Calculated properties

PBEsol predicts that orthorhombic PtPdGeSi [Pmn2₁] (-1% uniaxial strain along [001]) has a density of states within about 0.2 eV of the Fermi energy of 0.251 states/eV per atom, a ΔE vs. the undeformed cell of 0.709 meV per atom and a σ (uniaxial, tension positive) of -1.517 GPa.

rSCAN gives orthorhombic LaNiGa₂ [Cmmm] (at 9 GPa) a density of states within about 0.2 eV of the Fermi energy of 0.642 states/eV per atom.

PBEsol predicts that hexagonal Ta₂NbC₃ [P-6] has a mean atomic volume of 11.9 A^3/atom.

PET-MAD-S 1.6 (machine-learned potential) gives orthorhombic GeSi₇ [Amm2] (+1% biaxial strain in the (100) plane) a ΔE vs. the undeformed cell of 2.361 meV per atom and an avg. in-plane stress (+ = tension) of 1.815 GPa.

PET-MAD-S 1.6 (machine-learned potential) predicts that rutile-type iridium dioxide (-2% biaxial strain in the (110) plane) has a ΔE vs. the undeformed cell of 20.11 meV per atom and an avg. in-plane stress (+ = tension) of -15.63 GPa.

revPBE predicts that orthorhombic FeCoPd₂ [Pmmm] has a total magnetic moment per atom of 1.39 μB per atom.

rigid-ion Morse (force field) gives orthorhombic SrAl₂ZrO₆ [Imm2] (-0.8% biaxial strain in the (001) plane) a ΔE vs. the undeformed cell of 1.409 meV per atom and an avg. in-plane stress (+ = tension) of -2.719 GPa.

vdW-DF-cx predicts that rhombohedral Zn₂PBr [R3m] (+3.38% shear strain between [11-20] and [1-100]) has a ΔE vs. the undeformed cell of 2.308 meV per atom and a σ_shear of 0.900 GPa.

MACE-MPA-0 (machine-learned potential) predicts that L12 Pt3Ga [Pm-3m] has a Voigt–Reuss–Hill shear modulus of 63.81 GPa, an isotropic Young's modulus in the Voigt–Reuss–Hill (VRH) scheme of 174.0 GPa, a stiffness matrix element C11 of 267.1 GPa, a stiffness matrix element C12 of 184.9 GPa, a stiffness matrix element C44 of 85.73 GPa and a ν_VRH of 0.363.

MACE-MPA-0 (machine-learned potential) gives orthorhombic MgLiP [Pnma] (remark: without LO-TO splitting) a highest phonon wavenumber at q = 0 (without LO–TO splitting) of 406 1/cm.

PBEsol predicts that InTe3 [R3m] has a density of states within about 0.2 eV of the Fermi energy of 0.626 states/eV per atom.

MACE-MPA-0 (machine-learned potential) gives rhombohedral In₄PAs₃ [R3m] a mean atomic volume of 28.9 A^3/atom.

r2SCAN gives wurtzite boron monophosphide [P6₃mc] (-1% biaxial strain in the (0001) plane) a hole conductivity effective mass (directional harmonic mean) of 0.344 m_e, a ΔE vs. the undeformed cell of 3.754 meV per atom and an avg. in-plane stress (+ = tension) of -5.072 GPa.

WC predicts that cubic cadmium(II) telluride has a Voigt–Reuss–Hill shear modulus of 14.36 GPa, an isotropic Young's modulus in the Voigt–Reuss–Hill (VRH) scheme of 38.69 GPa, a stiffness matrix element C11 of 53.65 GPa, a stiffness matrix element C12 of 36.34 GPa and a stiffness matrix element C44 of 20.16 GPa. When it is measured, the shear modulus is 14.2 GPa, the Young's modulus is 36.52 GPa (cubic), the C11 is 53.8 GPa (single crystal, 300 K), the C12 is 36.8 GPa (298 K) and the C44 is 20.18 GPa (zinc blende, 298 K).

SevenNet-l3i5 (machine-learned potential) predicts that rhombohedral PbSiC₂ [R3m] (on the lattice of SnSiC2) has a bulk modulus B_0 of 198 GPa.

PBE gives tetragonal hafnium dioxide (+1% biaxial strain in the (001) plane) a perpendicular strain ε_⊥ along the (001) normal of -0.383 %.